First-principles data

Within r2SCAN meta-GGA, RuPb2 [I4/mcm] (at 1.5 GPa) is found to have a N(E) within ~0.2 eV of EF of 0.788 states/eV per atom.
As measured, unstrained ZnO (P63mc) has a volume of 11.90 Å³/atom (298 K, diffraction). ZnO [R3m] (+3% uniaxial deformation along [0001]) was studied in DFT (PBEsol), where its V/N equals 11.9 Å³ per atom.
GaBP2 [P-4m2] (+0.8% uniaxial deformation along [100]) was studied in HSE06 hybrid DFT, where its calculated bandgap energy equals 1.21 eV.
Y2Co2In [Immm] was studied in PET-OMat-S (machine-learned potential), where its lowest zone-centre optic mode frequency (negative when imaginary) equals 110.3 cm^-1.